N₂NaTa in R-3m by BLYP (remark: doubtful: it includes the strain energy of another functional's geometry) => formation energy -0.94 eV atom⁻¹
NTaV in P4/nmm by GGA-PBE => formation energy -0.86 eV atom⁻¹
Ta2MoN3 in P-6m2 by GGA-PBE => formation energy -1.04 eV atom⁻¹
ordered Sn₀.₅Ge₀.₅S₀.₅Se₀.₅ in R3m by GGA-PBEsol => formation energy -0.35 eV atom⁻¹
FeSi-type GaPt by LDA => formation energy -0.66 eV atom⁻¹ [lab value: formation enthalpy = -0.5939 eV/atom (298 K, direct synthesis calorimetry)]
IrPtNiAl3 in P4mm by PET-OMat-S (machine-learned potential) => formation energy -0.84 eV atom⁻¹
BInNSb in R3m by SCAN => formation energy 0.05 eV atom⁻¹
pyrite FeS₂ in Pa-3 by GGA-PBEsol => formation energy -0.71 eV atom⁻¹ [lab value: formation enthalpy = -178.2 kJ/mol (pyrite, 298 K)]
CaP₆ in Pm-3m by GGA-PBEsol => formation energy 0.59 eV atom⁻¹
ordered GaP₀.₇₅As₀.₂₅ in P-4m2 by r²SCAN (remark: doubtful: it includes the strain energy of another functional's geometry) => formation energy -0.49 eV atom⁻¹
MoN₃TiZr in I4mm by PET-OMAD-S (machine-learned potential) => formation energy -1.37 eV atom⁻¹
ordered Mg₀.₅Zn₀.₅Te in R3m by GGA-PBEsol => formation energy -0.59 eV atom⁻¹